Computed values

At the r²SCAN+D4 level, orthopyroxene manganese metagermanate shows a longitudinal speed of sound of 5.85 km/s, a transverse speed of sound of 3.04 km/s and a Debye temperature of 441 K. Measurements on it find a Debye temperature of 230 K (orthopyroxene (enstatite type), calorimetric, from heat capacity between 15.6 and 29 K). Measurements on MnGeO3 (ilmenite structure, R-3) find a longitudinal speed of sound of 6.96 km/s (polycrystal) and a transverse speed of sound of 3.61 km/s (polycrystal).

At the r²SCAN+D4 level, As2 Na2 O1 Ti2 (space group I4/mmm) shows a longitudinal speed of sound of 5.52 km/s, a transverse speed of sound of 3.18 km/s and a Debye temperature of 393 K.

At the SCAN level, cubic yttrium oxide shows a longitudinal speed of sound of 6.89 km/s, a transverse speed of sound of 3.66 km/s and a Debye temperature of 494 K. In experiments on it, the longitudinal speed of sound is 6.66 km/s (cubic, polycrystal, 298 K, resonance), the transverse speed of sound is 3.712 km/s (polycrystal, 99.7% dense, ultrasonic) and the Debye temperature is 460 K (bixbyite).

According to revPBE, Ba1 Mn2 Sb2 (space group I4/mmm) has a longitudinal speed of sound of 3.21 km/s, a transverse speed of sound of 1.77 km/s and a Debye temperature of 191 K. In the lab, it shows a Debye temperature of 202 K (tetragonal ThCr2Si2-type, calorimetric, heat capacity).

At the DFT-LDA level, Fe1 Ti1 (space group Pm-3m) shows a longitudinal speed of sound of 7.13 km/s, a transverse speed of sound of 3.79 km/s and a Debye temperature of 543 K. When it is measured, the Debye temperature is 529 K (CsCl type, Mossbauer lattice temperature from 78-295 K slope, bare Fe atom mass assumed, 57Fe Mossbauer recoil-free fraction).

At the r²SCAN+rVV10 level, orthorhombic tin monosulfide (space group Pnma) shows a longitudinal speed of sound of 3.48 km/s, a transverse speed of sound of 2.07 km/s and a Debye temperature of 231 K. In the lab, SnS (Pnma) shows a longitudinal speed of sound of 3715 m/s (ultrasonic pulse echo), a transverse speed of sound of 1701 m/s (ultrasonic pulse echo) and a Debye temperature of 300 K (orthorhombic layer, calorimetric, three-dimensional Debye fit over narrow temperature range).

At the vdW-DF-cx level, CaF2 (space group Fm-3m) shows a longitudinal speed of sound of 6.55 km/s, a transverse speed of sound of 3.58 km/s and a Debye temperature of 496 K. As measured, it has a longitudinal speed of sound of 6.68 km/s (fluorite), a transverse speed of sound of 3.62 km/s (fluorite) and a Debye temperature of 474 K (from Debye-type fit to thermal expansion).

According to MS2, spinel LiTi$_{2}$O$_{4}$ has a longitudinal speed of sound of 7.83 km/s, a transverse speed of sound of 4.27 km/s and a Debye temperature of 646 K. Experiment gives it a Debye temperature of 700 K (normal spinel, ceramic, 0 K, calorimetric, heat-pulse calorimetry).

According to MS2, A15 V3Ir (space group Pm-3n) has a longitudinal speed of sound of 6.43 km/s, a transverse speed of sound of 3.57 km/s and a Debye temperature of 496 K. When it is measured, the Debye temperature is 445 K (calorimetric, specific heat).

At the SCAN level, wurtzite indium nitride shows a longitudinal speed of sound of 5.61 km/s, a transverse speed of sound of 2.88 km/s and a Debye temperature of 385 K. As measured, InN (P63mc) has a Debye temperature of 660 K (calorimetric, fit over narrow temperature range, heat capacity Debye fit).

At the r²SCAN level, stibnite (antimony trisulfide) shows a longitudinal speed of sound of 3.01 km/s.

At the PBE+D3 level, cadmium oxide (space group Fm-3m) shows a longitudinal speed of sound of 4.97 km/s, a transverse speed of sound of 2.43 km/s and a Debye temperature of 344 K. Experiment gives CdO (Fm-3m) a Debye temperature of 255 K (NaCl structure, diffraction, neutral-atom scattering factors, X-ray Debye-Waller factors).